Simulation summary

LuYO3 (space group Pnma)
functional: PET-OMAD-S+D3(BJ) (machine-learned potential)
volume: 13.1 Å³/atom

ZnCo2Nb (space group Fm-3m)
functional: PET-OMat-S (machine-learned potential)
volume: 13.0 Å³/atom

Au2Rb5CsBr4 (space group C2/m)
functional: PBEsol
volume: 41.3 Å³/atom

NiIr2Ba (space group R-3m)
functional: HSE12s+SOC
volume: 22.9 Å³/atom

HfTiS3Se (space group Cm)
functional: rVV10
remark: doubtful: it relaxed to a cell whose proportions differ from the given one's by over 8%
volume: 22.0 Å³/atom

Ag6As2O6SeS (space group R3)
functional: AM05
volume: 17.9 Å³/atom

SnHfO4 (space group Pmmm)
functional: mBEEF
volume: 12.3 Å³/atom

LiHg2BSe4 (space group I-4), +1.5% biaxial strain in the (001) plane
functional: optB88-vdW
volume: 24.2 Å³/atom

Au2Ca2AsP (space group P3m1)
functional: optB88-vdW
volume: 22.0 Å³/atom

Ta3ZrSi2Ge2Te4 (space group Fmm2)
functional: HSE06+D3(BJ)
volume: 20.1 Å³/atom

LuLaCN2O2 (space group P3m1)
functional: HSE06
volume: 14.9 Å³/atom

Bi4S3SeTe2 (space group R3m)
functional: r²SCAN+D3(BJ)
volume: 29.2 Å³/atom

Al2Pt2Ba (space group I4/mmm)
functional: HSE06
volume: 21.8 Å³/atom

AgRu2 (space group P-6m2)
functional: r²SCAN
volume: 14.8 Å³/atom

Be4PbSSe4 (space group I-4m2)
functional: PBEsol
volume: 19.3 Å³/atom

Sr2CuO4 (space group I4/mmm)
functional: HSE06
volume: 13.0 Å³/atom

Cd2Hg2ZnS5 (space group R3m)
functional: r²SCAN+D3(BJ)-ATM+SOC
volume: 24.0 Å³/atom

chalcopyrite ZnGeP2 (space group I-42d)
functional: r²SCAN
volume: 19.9 Å³/atom
expt.: volume 20.05 Å³/atom (diffraction)

Cs3TaS4 (space group I-43m)
functional: PBEsol
volume: 36.0 Å³/atom
expt.: Cs3TaS4 (Pnma): volume 35.46 Å³/atom (153 K, diffraction)

AgPtSc2 (space group P4/mmm)
functional: PET-OMat-S (machine-learned potential)
volume: 19.3 Å³/atom

GaAl3YSr (space group R3m)
functional: vdW-DF2
volume: 22.7 Å³/atom

MoYN3 (space group Ama2), ε_biax = +0.75% in the (010) plane
functional: r²SCAN
volume: 14.7 Å³/atom

AlBP2 (space group R3m), at 6 GPa
functional: r²SCAN-L
volume: 15.2 Å³/atom

Zn2GeSiN4 (space group I-42m), under uniaxial strain of -3% in the [001] direction
functional: PET-OMat-S (machine-learned potential)
volume: 10.9 Å³/atom

ZnAu2SiTe4 (space group I-42m)
functional: PBEsol
volume: 28.8 Å³/atom

Sn2S3Se (space group C2/m)
functional: optPBE-vdW
volume: 25.6 Å³/atom

CdCa2TeO6 (space group R3)
functional: SevenNet-l3i5+D3(BJ) (machine-learned potential)
volume: 13.4 Å³/atom

Co2GaGe (space group Fm-3m), +1.5% biaxial strain in the (001) plane
functional: rev-vdW-DF2
volume: 12.2 Å³/atom

perovskite ScGdO3, under uniaxial strain of +2% in the [100] direction
functional: rigid-ion Morse (force field)
volume: 12.8 Å³/atom
expt.: unstrained ScGdO3 (Pnma): volume 12.47 Å³/atom (diffraction)

InAl3As4 (space group I4/mmm)
functional: PET-MAD-S 1.6 (machine-learned potential)
volume: 19.5 Å³/atom

MgCo2P2 (space group I4/mmm)
functional: SevenNet-l3i5 (machine-learned potential)
volume: 12.8 Å³/atom

AlIn4Sb3P2 (space group Cm)
functional: r²SCAN+D3(BJ)
volume: 29.5 Å³/atom